rock-salt TlCl [Fm-3m] by PBE+SOC → computed E_gap 2.37 eV; vs experiment: TlCl (Pm-3m): band gap = 3.2 eV (single crystal, luminescence excitation spectra)
Ru4Ge3Si [R3], -1.5% biaxial strain in the (0001) plane, other dimensions held by GGA-PBE (remark: doubtful: the gap is so narrow that the bands may be crossed or inverted) → computed Eg (direct) 0.252 eV
TaSiCSn [Pmn2_1] by DFT-LDA (remark: doubtful: it includes the strain energy of another functional's geometry) → ΔHf 0.27 eV atom⁻¹
HfS2, sheet, +0.75% biaxial strain in its plane by GGA-PBE → electron affinity 5.06 eV
CdPbSbCl [P3m1] by RPBE → electronic density of states near the Fermi level (within about 0.2 eV) 0.336 states/eV per atom
Ti2V4TaNbSi8 [Amm2], -0.8% uniaxial strain along [100] by GGA-PBEsol → cell parameter a 7.900 Å, cell parameter along the b axis 6.080 Å, c lattice constant 9.331 Å, mass per unit volume 5.914 g/cm3, mean nearest-neighbour distance 2.554 Å, minimum first-shell coordination distance d_min of Ta 2.619 Å
GeSb2Se4 [I-4m2], at 1 GPa by WC → volume 25.8 Å³ per atom
HfTi3Si4 [Pmmm], -2.25% uniaxial strain along [001] by r²SCAN → electronic density of states near the Fermi level (within about 0.2 eV) 0.515 states/eV per atom, E(ε) − E(0) 4.296 meV per atom, uniaxial stress σ (positive in tension) -3.976 GPa
BaZrSe3 [P6_3/mmc] by DFT-LDA → computed E_gap 0.00 eV
La3ScAg4 [Im-3m] by vdW-DF-C09 (remark: doubtful: it includes the strain energy of another functional's geometry) → ΔHf -0.17 eV atom⁻¹
Ni2In3 [P-3m1], +2% biaxial strain in the (0001) plane by DFT-LDA → electronic density of states near the Fermi level (within about 0.2 eV) 0.356 states/eV per atom, avg. in-plane stress (+ = tension) 4.069 GPa
CoNi3Si8 [Cmmm], +3% uniaxial strain along [010] by PET-MAD-S 1.6 (machine-learned potential) → E(ε) − E(0) 5.964 meV per atom, uniaxial stress σ (positive in tension) 4.879 GPa
In3Al3As2Sb4 [Cm], +2.25% uniaxial strain along [001], other dimensions held by SevenNet-0 (machine-learned potential) → E(ε) − E(0) 3.310 meV per atom, uniaxial stress σ (positive in tension) 1.500 GPa
ScAlSi2O7 [C2] by DFT-LDA → computed E_gap 4.45 eV
HfO2 [P42/nmc], -3.6% biaxial strain in the (100) plane by GW (G₀W₀@LDA) → computed E_gap 6.20 eV; vs experiment: unstrained HfO2 (phase not stated): band gap = 6.0 eV
NiCuAl2 [P-6m2] by GGA-PBE → mass per unit volume 5.548 g/cm3, mean nearest-neighbour distance 2.505 Å, cell parameter a 2.781 Å, c lattice constant 7.871 Å, Ni-site bond length averaged over the 12 nearest neighbours 2.626 Å
Pb2Zn2Se2TeS [P3m1] by GGA-PBEsol → electron effective mass 0.37 m_0
K6NI3 [Fm-3m] by PET-MAD-S 1.6 (machine-learned potential) → volume 43.3 Å³ per atom
fcc Cu by PW91 → electronic density of states near the Fermi level (within about 0.2 eV) 0.295 states/eV per atom, mean Fermi velocity ⟨vF⟩ 11.01 10⁵ m/s
Nb2MnCo3 [P6_3/mmc] by rSCAN → net magnetic moment μ 0.41 μ_B/atom
Li5ClBr4 [I4/mmm] by SevenNet-l3i5 (machine-learned potential) (remark: without LO-TO splitting) → maximum zone-center phonon frequency (no LO-TO splitting) 335 cm-1
Co6BGe4 [P6_3/mmc] by GGA-PBE → net magnetic moment μ 0.00 μ_B/atom
HfNbSe2Te2, two-dimensional structure by GGA-PBEsol → ΔHf -0.79 eV atom⁻¹
TiZrCN [P4/mmm], +3% uniaxial strain along [100], other dimensions held by r²SCAN → mean nearest-neighbour distance 2.217 Å, minimum first-shell coordination distance d_min of N 2.217 Å, d_max from N to its first coordination shell 2.301 Å